{"compound": "P1 S3 Zn1", "system": "neutral S vacancy (site 2 of 3) in a sheet, 30-atom cell", "method": "mBEEF", "theoretical largest E_g near the Fermi energy [eV]": 3.095, "theoretical energy gap between occupied and unoccupied states [eV]": 3.095}
{"compound": "rhombohedral Cr3 Pt2 W3", "space_group": "R32, No. 155", "method": "DFT (PBEsol)", "V/N [Å³ per atom]": 14}
{"compound": "trigonal Ba3 Na1 O9 Ta2", "space_group": "P-3m1, No. 164", "system": "neutral Ba vacancy (site 1 of 2), 30-atom cell, from the pure elements", "method": "DFT (PBEsol)", "remark": "doubtful: a reported test of magnetic order or of stability may not show what is said of it", "ΔE_f [eV]": 8.3}
{"compound": "orthorhombic As2 Ga1 In4 P3 (1 0 0) surface", "space_group": "Imm2, No. 44", "system": "4.1 Å film", "method": "DFT (r2SCAN)", "IP [eV]": 5.6}
{"compound": "Zr2NbPd", "space_group": "P4/mmm", "system": "(110) surface, 9.5 Å film", "method": "hybrid DFT (HSE06)", "remark": "doubtful: it includes the strain energy of another functional's geometry", "surface energy γ [J/m^2]": 1.9}
{"compound": "monoclinic Rb2 Se2 Te1", "space_group": "Cc, No. 9", "system": "neutral Te vacancy, 30-atom cell", "method": "DFT (r2SCAN)", "total spin magnetic moment of the cell [μB]": 2, "maximum local spin moment [μB]": 0.208}
{"compound": "tetragonal Al2 As7 In5", "space_group": "I-4m2, No. 119", "system": "Cd at the In position (site 3 of 3), 1 in 10", "method": "DFT (r2SCAN)", "remark": "doubtful: the moment doesn't fit the electron count, so bands are partly filled on this k-mesh", "total spin magnetic moment of the cell [μB]": 0.524, "maximum local spin moment [μB]": 0.067}
{"compound": "rhombohedral Au1 Ba2 Mg1", "space_group": "R3m, No. 160", "method": "hybrid DFT (HSE06)", "N(E) within ~0.4 eV of E_F [states/eV per atom]": 0.809}
{"compound": "rhombohedral ordered Sn0.125Si0.875C", "space_group": "R3m, No. 160", "method": "SevenNet-0 (machine-learned potential)", "K_0 [GPa]": 189}
{"compound": "zinc-blende CdS", "space_group": "F-43m", "method": "hybrid DFT (HSE06)", "lattice parameter a [Å]": 5.886, "measured": "a = 5.825 Å (zincblende, 298 K)"}
{"compound": "orthorhombic Au8 Ge1 In2 (0 0 1) surface", "space_group": "Immm, No. 71", "system": "17.7 Å film", "method": "TM", "remark": "doubtful: it includes the strain energy of another functional's geometry", "surface energy γ [J/m^2]": 1.2}
{"compound": "ZrCo4Ge6", "space_group": "I-42m", "system": "(001) surface, 8.5 Å film", "method": "N12", "N(E) within ~0.2 eV of E_F [states/eV per atom]": 0.562}
{"compound": "chalcopyrite magnesium silicon phosphide", "system": "Sc at the Mg position, 1 in 16", "method": "r2SCAN+D3(BJ)", "remark": "doubtful: the moment doesn't fit the electron count, so bands are partly filled on this k-mesh", "total spin magnetic moment of the cell [μB]": 0.750, "maximum local spin moment [μB]": 0.333}
{"compound": "triclinic Ag1 F1 Ni1 O4 S1", "space_group": "P-1, No. 2", "system": "neutral O vacancy (site 2 of 4), 32-atom cell", "method": "DFT (r2SCAN)", "mean outward NN displacement Δr around the defect [Å]": -0.073, "greatest distance moved by any host atom [Å]": 0.339}
{"compound": "monoclinic Mo1 S8 Sn1 Zr2", "space_group": "C2/m, No. 12", "system": "neutral Zr vacancy, 24-atom cell", "method": "mBEEF", "N(E) within ~0.4 eV of E_F [states/eV per atom]": 0.257}
{"compound": "monoclinic Br1 Ca1 O1", "space_group": "C2/m, No. 12", "system": "2D slab, 2 layers", "method": "DFT (LDA)", "theoretical minimum vertical band gap [eV]": 2.928}
{"compound": "YScMn2CSi2", "space_group": "Cm", "method": "hybrid DFT (HSE06)", "N(E) within ~0.4 eV of E_F [states/eV per atom]": 0.438, "spin polarisation of the electronic states near the Fermi level [%]": 13.18, "maximum local spin moment [μB]": 2.683}
{"compound": "TiMn12", "space_group": "C2/m", "system": "neutral Mn vacancy (14-fold site), 26-atom cell", "method": "DFT (PBEsol)", "N(E) within ~0.4 eV of E_F [states/eV per atom]": 1.326, "spin polarisation of the electronic states near the Fermi level [%]": -0.34, "total spin magnetic moment of the cell [μB]": 2.257, "maximum local spin moment [μB]": 1.889}
{"compound": "CuB2C8N8", "space_group": "C2/m", "system": "sheet, 1 layer", "method": "r2SCAN+D3(BJ)-ATM", "cleavage energy E_cl [J/m^2]": 0.4}
{"compound": "Cr3GaHfSe8", "space_group": "R3m", "method": "DFT (PBEsol)", "remark": "doubtful: the moment doesn't fit the electron count, so bands are partly filled on this k-mesh", "N(E) within ~0.4 eV of E_F [states/eV per atom]": 0.267, "spin polarisation of the electronic states near the Fermi level [%]": 80.14, "maximum local spin moment [μB]": 2.801}
{"compound": "rhombohedral Hf5 N8 Sc3", "space_group": "R-3m, No. 166", "system": "neutral Hf-on-Sc antisite defect, 32-atom cell, from the pure elements", "method": "PET-OMAD-S (machine-learned potential)", "ΔE_f [eV]": 0.6}
{"compound": "monoclinic C1 Ge5 Si2", "space_group": "Pm, No. 6", "system": "neutral C vacancy, 32-atom cell, from the pure elements", "method": "DFT (PBEsol)", "ΔE_f [eV]": -1.1}
{"compound": "ferroelectric LiNbO3", "space_group": "R3c", "system": "Pt substituting for Nb, 1 in 8", "method": "hybrid DFT (HSE06)", "theoretical largest E_g near the Fermi energy [eV]": 2.134, "theoretical energy gap between occupied and unoccupied states [eV]": 0.932, "total spin magnetic moment of the cell [μB]": 1, "maximum local spin moment [μB]": 0.412, "measured": "undoped LiNbO3 (R3c): optical gap = 3.72 eV (single crystal, nominally pure, congruent composition (Li-deficient), optical transmission edge)"}
{"compound": "double perovskite strontium aluminum tantalate", "method": "r2SCANh", "theoretical largest E_g near the Fermi energy [eV]": 5.032, "theoretical energy gap between occupied and unoccupied states [eV]": 5.032}
{"compound": "hexagonal Mg2 Rh1 Si1 (10-10) surface", "space_group": "P63/mmc, No. 194", "system": "7.2 Å film", "method": "hybrid DFT (HSE06)", "theoretical E_gap [eV]": 0.0}
{"compound": "In2Au2Sn", "space_group": "P-3m1", "system": "(10-10) surface, 11.9 Å film", "method": "hybrid DFT (HSE06)", "remark": "doubtful: it includes the strain energy of another functional's geometry", "surface energy γ [J/m^2]": 0.7}
{"compound": "trigonal Cr2 Mn1 O8", "space_group": "P-3, No. 147", "system": "2D slab, 1 layer", "method": "r2SCAN+rVV10", "IP [eV]": 9.0}
{"compound": "Bi1 Cl1 F2", "system": "slab model of the (001) surface, about 14 Å thick (on the ordered crystal's own axes)", "method": "hybrid DFT (HSE06)", "theoretical minimum vertical band gap [eV]": 4.633}
{"compound": "rhombohedral B2 Ga2 In1 Sb5", "space_group": "R3m, No. 160", "method": "hybrid DFT (HSE06)", "remark": "doubtful: it includes the strain energy of another functional's geometry", "formation energy [eV/atom]": 0.2}
{"compound": "hexagonal C40 titanium disilicide", "method": "PET-MAD-S 1.6 (machine-learned potential)", "V/N [Å³ per atom]": 14, "measured": "TiSi2 (Fddd): volume = 14.14 Å³/atom (diffraction)"}
{"compound": "rhombohedral Ga1 Rh1 Sr2", "space_group": "R3m, No. 160", "method": "DFT (PBEsol)", "remark": "doubtful", "average electron speed at the Fermi level [10⁵ m/s]": 3.804}
{"compound": "IrSn4", "space_group": "P4/nbm", "system": "(100) surface, 6.3 Å film", "method": "HSEsol", "theoretical E_gap [eV]": 0.0, "measured": "bulk IrSn4 (I41/acd): band gap = 0 eV (a metal, no gap)"}